* Pb7Bi4Se13 (C2/m): MS2 volume 29 Å³/atom; vs experimental value: volume = 28.80 Å³/atom (300 K, diffraction)
* orthorhombic Bi2S3: r2SCAN+D3 volume 25 Å³/atom; vs experimental value: volume = 25.35 Å³/atom (diffraction)
* Li2In2SiSe6 (No. 9): HSE06+D3 volume 24 Å³/atom; vs experimental value: volume = 25.07 Å³/atom (296 K, diffraction)
* matlockite-type BaClF: B3LYP volume 24 Å³/atom; vs experimental value: volume = 23.56 Å³/atom (diffraction)